Simulation summary

GGA-PBE run on Cd3HgS3Se (space group P3m1), +3.6% shear strain between [1-100] and [11-20] finished: energy relative to the unstrained cell = 1.692 meV/atom, shear stress = 0.554 GPa
r²SCAN run on WC-type WN, (0001)-plane biaxial strain: -3% finished: density of states within about 0.2 eV of the Fermi level = 0.480 states/eV per atom, mean Fermi velocity = 7.652 10⁵ m/s, energy relative to the unstrained cell = 38.84 meV/atom, mean in-plane stress, positive in tension = -22.53 GPa
PET-OMat-S (machine-learned potential) run on tetragonal La2TiRuO6 (space group P4/mmm) finished: volume = 12.5 Å³/atom
GGA-PBE run on h-WO3 (space group P6/mmm) finished: bulk modulus = 177 GPa; vs experiment: WO3 (P21/c): bulk modulus = 27 GPa
SevenNet-0+D3(BJ) (machine-learned potential) run on trigonal InGa3S4 (space group P3m1) (remark: without LO-TO splitting) finished: top optical phonon = 324 cm-1
GGA-PBEsol run on hexagonal ZrC (space group P63mc) finished: volume = 15.9 Å³/atom; vs experiment: ZrC (Fm-3m): volume = 12.98 Å³/atom (298 K, diffraction)
vdW-DF-C09 run on orthorhombic Re2RuPtSi2 (space group Pmn21), (010)-plane biaxial strain: +1.6% finished: density of states within about 0.4 eV of the Fermi level = 0.600 states/eV per atom
DFT-LDA run on GaP, uniaxially strained by +2% along [110] finished: mean electron mass = 0.31 m_e; vs experiment: unstrained GaP (F-43m): electron mass = 0.35 m_e (298 K)
DFT-LDA run on monoclinic PtRu2CoSi4 (space group Pm) finished: volume = 13.0 Å³/atom
DFT-LDA run on tetragonal TiTaO4 (space group P-4m2) finished: density of states within about 0.2 eV of the Fermi level = 0.770 states/eV per atom, spin polarisation near the Fermi level = 69.61 %, largest spin moment on one atom = 0.602 μB
GGA-PBE run on rhombohedral Cd2Zn3Se2Te3 (space group R3m) finished: shear modulus (Hill average) = 18.51 GPa, Young's modulus (Hill average) = 48.55 GPa, elastic constant C11 = 70.32 GPa, elastic constant C12 = 29.63 GPa, elastic constant C13 = 26.63 GPa
GGA-PBEsol run on rhombohedral Co3NiSi4 (space group R3), (0001)-plane biaxial strain: -2% finished: volume = 10.4 Å³/atom